crystal & space group & system & theory & remark & result & measured \\
\hline
CdCu$_{4}$O$_{5}$ & Cm & - & GGA-PBEsol & - & mass density 6.277 g/cc; average distance from each atom to its closest neighbor 1.952 Å; lattice parameter a 10.91 Å; b lattice parameter 3.347 Å; unit-cell parameter c 7.923 Å; conventional-cell β 125.2 deg & - \\
AuAg & P6$_{3}$/mmc & - & GGA-PBE & - & mass density 11.87 g/cc; average distance from each atom to its closest neighbor 2.774 Å; lattice parameter a 4.237 Å; unit-cell parameter c 5.488 Å; avg. NN distance at the Ag site (6 neighbors) 2.805 Å & - \\
LaVTaO$_{6}$ & P312 & - & GGA-PBE & - & mass density 6.332 g/cc; average distance from each atom to its closest neighbor 2.013 Å; lattice parameter a 5.203 Å; unit-cell parameter c 5.221 Å; avg. NN distance at the V site (6 neighbors) 1.951 Å & - \\
magnetite (Fe$_{3}$O$_{4}$) & - & - & GGA-PBE & not the ground state & mass density 4.978 g/cc; average distance from each atom to its closest neighbor 1.976 Å; lattice parameter a 8.517 Å; average distance from the Fe site to its first coordination shell 2.042 Å & density = 5.2 g/cm³ (inverse spinel), a = 8.39 Å (spinel, 293 K) \\
Lu$_{2}$GaAlO$_{6}$ & R3 & - & GGA-PBEsol & - & mass density 8.542 g/cc; average distance from each atom to its closest neighbor 1.959 Å; lattice parameter a 5.251 Å; unit-cell parameter c 13.26 Å; avg. NN distance at the Lu site (6 neighbors) 2.223 Å & - \\
PdMg & R$\bar{3}$m & - & GGA-PBEsol & - & mass density 6.758 g/cc; average distance from each atom to its closest neighbor 2.699 Å; lattice parameter a 2.989 Å; unit-cell parameter c 12.46 Å; shortest interatomic distance involving Pd 2.699 Å & - \\
Ta$_{4}$PBr & P4mm & - & GGA-PBE & - & mass density 11.66 g/cc; average distance from each atom to its closest neighbor 2.732 Å; lattice parameter a 3.348 Å; avg. NN distance at the P site (5 neighbors) 2.576 Å & - \\
HfN & P6$_{3}$/mmc & - & GGA-PBEsol & - & mass density 14.00 g/cc; average distance from each atom to its closest neighbor 2.253 Å; lattice parameter a 3.127 Å; unit-cell parameter c 5.393 Å; shortest interatomic distance involving Hf 2.253 Å & HfN (Fm-3m): density = 13.8 g/cm³ \\
Fe2Co3Ni3 & Pmmm & - & GGA-PBEsol & - & mass density 9.123 g/cc; average distance from each atom to its closest neighbor 2.450 Å; lattice parameter a 3.474 Å; b lattice parameter 3.509 Å; unit-cell parameter c 6.937 Å; avg. NN distance at the Co site (12 neighbors) 2.464 Å & - \\
AlB$_{5}$P$_{6}$ & Amm2 & - & PBE+D3(BJ) & - & mass density 2.272 g/cc; average distance from each atom to its closest neighbor 1.881 Å; lattice parameter a 6.807 Å; b lattice parameter 3.276 Å; unit-cell parameter c 17.49 Å; average distance from the P site to its first coordination shell 1.878 Å & - \\
L12 PdAu$_{3}$ & Pm$\bar{3}$m & - & GGA-PBE & - & mass density 16.81 g/cc; average distance from each atom to its closest neighbor 2.898 Å; lattice parameter a 4.099 Å; avg. NN distance at the Au site (12 neighbors) 2.898 Å & - \\
Sc2V2PtCu & P4/mmm & - & GGA-PBEsol & - & mass density 7.846 g/cc; average distance from each atom to its closest neighbor 2.709 Å; lattice parameter a 3.056 Å; unit-cell parameter c 10.21 Å; avg. NN distance at the Pt site (8 neighbors) 2.633 Å & - \\
α-GeSe & - & - & rev-vdW-DF2 & - & mass density 5.328 g/cc; average distance from each atom to its closest neighbor 2.575 Å; lattice parameter a 11.13 Å; b lattice parameter 3.905 Å; unit-cell parameter c 4.350 Å; shortest interatomic distance involving Ge 2.575 Å & density = 5.6 g/cm³, a = 10.84 Å (orthorhombic layered alpha phase, powder, Pnma setting, X-ray diffraction reference card, on the paper's own axes) \\
CsCl-type CaPd & Pm$\bar{3}$m & - & GGA-PBEsol & - & mass density 5.809 g/cc; average distance from each atom to its closest neighbor 3.007 Å; lattice parameter a 3.473 Å; avg. NN distance at the Pd site (8 neighbors) 3.007 Å & a = 3.518 Å (cP2) \\
LaFeO$_{3}$ & Pm$\bar{3}$m & - & GGA-PBEsol & - & mass density 7.307 g/cc; average distance from each atom to its closest neighbor 2.061 Å; lattice parameter a 3.807 Å; shortest interatomic distance involving Fe 1.903 Å & LaFeO3 (orthorhombic perovskite, Pbnm setting, Pnma): density = 6.656 g/cm³ (X-ray density) \\
Ge$_{2}$ZrTiO$_{6}$ & R3m & - & GGA-PBEsol & - & mass density 4.836 g/cc; average distance from each atom to its closest neighbor 1.945 Å; lattice parameter a 5.632 Å; unit-cell parameter c 14.26 Å; avg. NN distance at the Ge site (3 neighbors) 1.997 Å & - \\
TiHfS$_{4}$ & P$\bar{3}$m1 & - & PBE+D3(BJ) & - & mass density 4.945 g/cc; average distance from each atom to its closest neighbor 2.477 Å; lattice parameter a 3.491 Å; unit-cell parameter c 11.28 Å; avg. NN distance at the Hf site (6 neighbors) 2.514 Å & - \\
BaK$_{2}$S$_{2}$ & P$\bar{3}$m1 & - & GGA-PBEsol & - & mass density 2.933 g/cc; average distance from each atom to its closest neighbor 3.076 Å; lattice parameter a 4.806 Å; unit-cell parameter c 7.914 Å; avg. NN distance at the K site (4 neighbors) 3.109 Å & - \\
Mg$_{5}$Se$_{2}$Te$_{3}$ & R$\bar{3}$m & - & LDA & - & mass density 4.803 g/cc; average distance from each atom to its closest neighbor 2.815 Å; lattice parameter a 4.016 Å; unit-cell parameter c 49.16 Å; avg. NN distance at the Mg site (6 neighbors) 2.841 Å & - \\
zinc-blende InSb & F-43m & - & GGA-PBE & - & mass density 5.376 g/cc; average distance from each atom to its closest neighbor 2.874 Å; lattice parameter a 6.637 Å; avg. NN distance at the In site (4 neighbors) 2.874 Å & density = 5.775 g/cm³ (cubic, 300 K), a = 6.478 Å (300 K) \\
ringwoodite (Mg$_{2}$SiO$_{4}$) & - & - & GGA-PBEsol & - & mass density 3.547 g/cc; average distance from each atom to its closest neighbor 1.785 Å; lattice parameter a 8.077 Å; shortest interatomic distance involving Mg 2.064 Å & density = 3.55 g/cm³ (γ spinel, 298 K, magnesium end-member), a = 8.085 Å (spinel) \\
Ni4SiHf3 & Pm & - & GGA-PBEsol & - & mass density 11.35 g/cc; average distance from each atom to its closest neighbor 2.477 Å; lattice parameter a 4.893 Å; b lattice parameter 3.963 Å; unit-cell parameter c 6.042 Å; conventional-cell β 94.34 deg & - \\
TiCoCl6 & R3 & - & rVV10 & - & mass density 2.906 g/cc; average distance from each atom to its closest neighbor 2.382 Å; lattice parameter a 6.091 Å; unit-cell parameter c 17.05 Å; avg. NN distance at the Co site (6 neighbors) 2.441 Å & - \\
Ca$_{2}$TiNbSe$_{6}$ & P$\bar{3}$m1 & - & GGA-PBEsol & - & mass density 4.942 g/cc; average distance from each atom to its closest neighbor 2.670 Å; lattice parameter a 6.830 Å; unit-cell parameter c 5.778 Å; avg. NN distance at the Ca site (12 neighbors) 3.427 Å & - \\
Mg6S5Se & P3m1 & - & GGA-PBEsol & - & mass density 2.307 g/cc; average distance from each atom to its closest neighbor 2.454 Å; lattice parameter a 4.036 Å; unit-cell parameter c 19.65 Å; avg. NN distance at the Mg site (4 neighbors) 2.467 Å & - \\
Mg$_{3}$Zn$_{2}$Se$_{5}$ & I4/mmm & - & GGA-PBEsol & - & mass density 5.097 g/cc; average distance from each atom to its closest neighbor 2.674 Å; lattice parameter a 3.806 Å; unit-cell parameter c 26.92 Å; avg. NN distance at the Se site (6 neighbors) 2.692 Å & - \\
CdHgSnS$_{4}$ & I$\bar{4}$ & - & GGA-PBEsol & - & mass density 5.390 g/cc; average distance from each atom to its closest neighbor 2.454 Å; lattice parameter a 5.559 Å; unit-cell parameter c 11.17 Å; avg. NN distance at the S site (3 neighbors) 2.502 Å & - \\
TiNbO4 & Cmmm & - & GGA-PBEsol & - & mass density 5.145 g/cc; average distance from each atom to its closest neighbor 1.982 Å; lattice parameter a 6.621 Å; b lattice parameter 6.756 Å; unit-cell parameter c 2.955 Å; avg. NN distance at the Ti site (6 neighbors) 1.976 Å & - \\
Na$_{2}$Nb$_{4}$O$_{11}$ & C2/m & - & GGA-PBEsol & - & mass density 3.984 g/cc; average distance from each atom to its closest neighbor 1.897 Å; lattice parameter a 16.03 Å; b lattice parameter 3.772 Å; unit-cell parameter c 11.13 Å; conventional-cell β 132.7 deg & Na2Nb4O11 (C2/c): density = 4.82 g/cm³ (X-ray density) \\
NiCuAl & Fmmm & - & GGA-PBEsol & - & mass density 6.566 g/cc; average distance from each atom to its closest neighbor 2.415 Å; lattice parameter a 4.642 Å; b lattice parameter 7.469 Å; unit-cell parameter c 8.709 Å; average distance from the Ni site to its first coordination shell 2.530 Å & - \\
Ba$_{2}$Zr$_{2}$Pd$_{3}$O$_{8}$ & I4/mmm & - & GGA-PBEsol & - & mass density 6.710 g/cc; average distance from each atom to its closest neighbor 2.176 Å; lattice parameter a 4.032 Å; unit-cell parameter c 27.53 Å; avg. NN distance at the Pd site (4 neighbors) 2.034 Å & - \\
rock-salt TiN & Fm-3m & -2% uniaxial strain along [001] & GGA-PBEsol & - & mass density 5.599 g/cc; average distance from each atom to its closest neighbor 2.061 Å; minimum first-shell coordination distance d$_{min}$ of Ti 2.061 Å; maximum first-shell bond length around titanium 2.110 Å; ⟨ε$_{⊥}$⟩ 0.325 % & unstrained TiN (face-centred cubic, Fm-3m): density = 5.4 g/cm³ (298 K) \\